2H-GaSb, uniaxial [11-20] strain of -2.4% by PBEsol (remark: without LO-TO splitting) -> maximum zone-center phonon frequency (no LO-TO splitting) 226 cm-1 [experiment: GaSb (F-43m): highest zone-centre phonon 226 cm⁻¹ (by Raman scattering, on a bulk sample)]
GaS, freestanding sheet, isotropic in-plane strain of +1.2% by PET-OMat-S (machine-learned potential) (remark: without LO-TO splitting) -> maximum zone-center phonon frequency (no LO-TO splitting) 337 cm-1
ordered Ge0.125Si0.875C in P3m1 by GLLB-SC -> calculated minimum direct band gap 4.600 eV
Ag2AuInPd in R3m, biaxial ε∥ = -1.2%, (0001) plane by MACE-MPA-0 (machine-learned potential) -> average volume per atom 18 A^3/atom